{"formula": "orthorhombic Cd2GeAs4", "sg": "Pnma, #62", "expt.": "a = 7.182, b = 7.42, c = 12.671 Å (diffraction, on the paper's own axes)", "xc": "r²SCAN", "length of lattice vector a [angstrom]": 7.294, "unit-cell parameter b [angstrom]": 7.478, "unit-cell parameter c [angstrom]": 12.73}
{"formula": "rhombohedral SnGe3Te4", "sg": "R3m, #160", "xc": "r²SCAN", "length of lattice vector a [angstrom]": 8.525, "unit-cell parameter c [angstrom]": 11.34}